Computed values

Within DFT-r2SCAN, Nb3Se5Cl7 (space group P2_1/m) is found to have a lattice constant a of 8.030 Å, a lattice constant c of 8.349 Å and a cell angle β of 108.33 degrees.
NaSi3BO8 (space group P-1) was studied in revPBE+D3, where its lattice constant a equals 6.843 Å, its lattice constant b equals 7.207 Å, its lattice constant c equals 7.461 Å, its cell angle α equals 115.68 degrees, its cell angle β equals 100.62 degrees and its cell angle γ equals 106.69 degrees. Experimentally, NaSi3BO8 (P-1) has a = 7.839, b = 12.373, c = 6.807 Å (triclinic feldspar, B ordered in T1o, single crystal, 300 K, C-1 setting, single-crystal X-ray diffraction, on the paper's own axes).
c-Hf3N4 was studied in BLYP, where its lattice constant a equals 6.853 Å. Experiment gives it a = 6.701 Å (powder X-ray diffraction).
cubic perovskite BaZrO3 was studied in B3LYP, where its lattice constant a equals 4.232 Å. When it is measured, a = 4.17 Å (perovskite).
berndtite (SnS2) (space group P-3m1) was studied in rVV10, where its lattice constant a equals 3.742 Å and its lattice constant c equals 5.826 Å. Experimentally, SnS2 (P-3m1) has a = 3.64 Å (hP3).
Within MS2, B2 YMg (space group Pm-3m) is found to have a lattice constant a of 3.787 Å. When it is measured, a = 3.789 Å (diffraction).
Within DFT (LDA), orthorhombic CrB is found to have a lattice constant a of 2.869 Å, a lattice constant b of 7.717 Å and a lattice constant c of 2.871 Å. Experimentally, it has a = 2.969, b = 7.858, c = 2.932 Å (diffraction, on the paper's own axes).
MgCu2-type YFe2 was studied in r2SCAN+rVV10, where its lattice constant a equals 7.326 Å. Experiment gives YFe2 (Fd-3m) a = 7.356 Å (MgCu2 type).
Within r2SCAN+rVV10, cubic LiI is found to have a lattice constant a of 5.964 Å. As measured, LiI (Fm-3m) has a = 6.01 Å (rock salt).
Pd2HfIn (space group Fm-3m) was studied in revTPSS, where its lattice constant a equals 6.499 Å. Measurements on Pd2HfIn (Fm-3m) find a = 6.534 Å (polycrystal, powder X-ray diffraction).
Within vdW-DF3-opt2, ScAg2 (space group I4/mmm) is found to have a lattice constant a of 3.528 Å and a lattice constant c of 8.860 Å. Measurements on ScAg2 (I4/mmm) find a = 3.519, c = 8.992 Å (MoSi2 type).
Within DFT (LDA), Dy3Ga5O12 (space group Ia-3d) is found to have a lattice constant a of 12.125 Å. Measurements on it find a = 12.307 Å (garnet, 298 K).
orthorhombic CsPbBr3 (space group Pnma) was studied in rVV10 (remark: it relaxed far from the starting structure), where its lattice constant a equals 8.614 Å, its lattice constant b equals 11.844 Å and its lattice constant c equals 7.803 Å. As measured, it has a = 5.874 Å (perovskite, on the paper's own axes).
covellite CuS (space group P63/mmc) was studied in DFT-PBE, where its lattice constant a equals 3.805 Å and its lattice constant c equals 16.500 Å. Experiment gives it a = 3.79 Å (covellite).
Within DFT-PBE, β-PbO2 (space group P4_2/mnm) is found to have a lattice constant a of 5.089 Å and a lattice constant c of 3.445 Å. In the lab, it shows a = 4.946, c = 3.379 Å (rutile).
Within r2SCAN0, filled skutterudite LaRu4Sb12 is found to have a lattice constant a of 9.245 Å. In the lab, it shows a = 9.278 Å (filled skutterudite, high-pressure synthesis).